Computed values

DFT (r2SCAN) run on CuBS2 [I-42d], under uniaxial strain of -0.5% in the [110] direction finished: calculated Eg (direct) = 1.973 eV [experiment: CuBS2 (I-42d): optical gap 3.61 eV (at an unstated temperature, by diffuse reflectance, on a powder)]
PET-OMat-S (machine-learned potential) run on In5PAs2Sb2 [Imm2] finished: cell volume per atom = 31.6 Å³/atom
DFT (PBEsol) run on HfAg3NaSe4 [P-43m] finished: heat of formation = -0.66 eV/atom
HSEsol+SOC run on β-W finished: calculated band gap Eg = 0.00 eV [experiment: band gap 0 eV (β, a metal, no gap)]
PBEsol+D4 run on LiHF [C2/m] finished: cell volume per atom = 8.5 Å³/atom
rev-vdW-DF2 run on AlSF [P4/nmm] finished: calculated band gap Eg = 0.00 eV
hybrid DFT (HSE06) run on Si7C [I-42m], 7.5 GPa finished: calculated band gap Eg = 0.90 eV
DFT (PBEsol) run on SrSbO3 [R-3] finished: mean clamped-ion dielectric constant = 6.166, n∞ (orientational average) = 2.483
DFT (r2SCAN) run on Ni6GeAs [P4/mmm], on the lattice of Ni6SnAs finished: average nearest-neighbour interatomic distance = 2.555 angstrom, Ge-site bond length averaged over the 12 nearest neighbours = 2.556 angstrom
DFT (PBEsol) run on CdZn2Mg2O5 [Cm] finished: mh* (harmonic average over directions) = 1.269 m_0, isotropic shear modulus μ (Hill approximation) = 35.98 GPa, Hill-averaged Young's modulus = 98.44 GPa, highest zone-center phonon frequency of the computed cell = 569.5 cm^-1, ΔE_mix vs. Imm2 Mg2Zn3O5 and Imm2 Mg2Cd3O5 = 3.669 meV/atom, Poisson's ratio (Hill) = 0.368
PET-OMAD-S (machine-learned potential) run on Cd4S3Te [Cm], under uniaxial strain of -1.5% in the [100] direction finished: cell volume per atom = 26.8 Å³/atom
SevenNet-0 (machine-learned potential) run on anti-ThCr2Si2-type BiEr2O2 finished: lowest ω_opt(Γ) (< 0 if imaginary) = 44.87 cm^-1
TPSSh run on AlN, biaxial ε∥ = -2.4%, (10-10) plane finished: calculated band gap Eg = 5.24 eV [experiment: unstrained AlN (wurtzite, P63mc): band gap 6.23 eV]
WC run on CdLiCsO2 [P3m1] finished: calculated band gap Eg = 1.28 eV
rev-vdW-DF2 run on gamma′-GaSe [R-3m], (0001) plane strained biaxially by -4.5%, remaining dimensions unchanged finished: E_strain = 41.18 meV/atom, half-trace of the in-plane stress tensor (compression negative) = -6.159 GPa
DFT (r2SCAN) run on InSb-IV [Cmcm], -1.2% uniaxial strain along [100] (remark: doubtful: it relaxed to a cell whose proportions differ from the given one's by over 8%) finished: lowest ω_opt(Γ) (< 0 if imaginary) = 16.97 cm^-1
MACE-MPA-0 (machine-learned potential) run on Ag2BeSiS4 [I-42m] finished: isotropic shear modulus μ (Hill approximation) = 23.02 GPa, Hill-averaged Young's modulus = 61.71 GPa, single-crystal elastic constant C11 = 79.60 GPa, single-crystal elastic constant C12 = 53.04 GPa, single-crystal elastic constant C13 = 54.38 GPa, single-crystal elastic constant C33 = 102.5 GPa
MS0 run on CuCa2O3 [Immm], (100) plane strained biaxially by +2%, remaining dimensions unchanged finished: calculated band gap Eg = 0.00 eV [experiment: unstrained CuCa2O3 (Immm): band gap 1.7 eV (electron spectroscopy)]
revTPSS run on LiMgN [P42/mmc] finished: heat of formation = -0.54 eV/atom
DFT (PBEsol) run on GeGa2O4 [Ama2] finished: static dielectric constant = 10.8
DFT (PBEsol) run on Ag2Ba4AsP [P2/m] (remark: doubtful: two programs disagree under PBEsol) finished: mh* (harmonic average over directions) = 1.113 m_0
MACE-MPA-0 (machine-learned potential) run on AgCsSiC [Ama2] finished: highest zone-center phonon frequency of the computed cell = 1098 cm^-1
rVV10 run on SbTe2 [C2/m] finished: lowest ω_opt(Γ) (< 0 if imaginary) = 14.85 cm^-1
GW (G0W0 from r2SCAN) run on RuYNaH6 [F-43m] finished: calculated Eg (direct) = 3.986 eV